Computed values

When unstrained Bi2STe2 (R-3m) is measured, the band gap is 0.22 eV (polycrystal, from the Seebeck coefficient against temperature). hybrid DFT (HSE06) predicts that Bi₂STe₂ [R3̄m] (+0.8% (0001) biaxial strain) has a calculated electronic band gap of 0.35 eV.